DFT results

crystal  symmetry  case  theory  calculated band gap [eV]  experiment
magnesium niobium nitride (Mg2NbN3)  C2/c  -  HSE  1.29  -
barium scandium fluoride (BaSc2F8)  Fm-3m  -  HSE  8.67  -
thallium hafnium iodide (Tl2HfI6)  P-3  -  HSE  2.68  -
gold tantalum chloride (AuTaCl7)  P1  spin-paired calculation  r2SCAN+D4  1.49  -
Ca5Se4I2  P-3m1  -  r2SCAN+rVV10  2.64  -
potassium chromium arsenide (KCr3As3)  P21/m  spin-paired calculation  r²SCAN  0.00  -
Al3BO6  Pmn21  -  HSE  7.70  -
KNiBrCl2  P4/mmm  -  r2SCAN+rVV10  1.65  -
Hg4OF2  I-42d  -  r2SCAN+rVV10  1.43  -
zinc beryllium molybdenum nitride (ZnBe2MoN4)  Pc  -  HSE  3.18  -
KCoO2  I-42d  -  r²SCAN  0.19  -
CsGaS2-mC16  -  -  HSE  4.42  -
zirconium tungsten oxide (ZrW2O8)  P-3m1  -  r²SCAN  4.01  ZrW2O8 (P213): optical gap = 4.0 eV (at an unstated temperature)
Cu3AsS3  R3c  -  HSE  1.97  Cu3AsS3 (I-43m): band gap = 1.0 eV (approximate)
cesium gold bromide (Cs3Au2Br)  P4/mmm  -  r2SCAN+rVV10  2.00  -
CoMnF4  P2/m  -  r2SCAN+U  3.16  -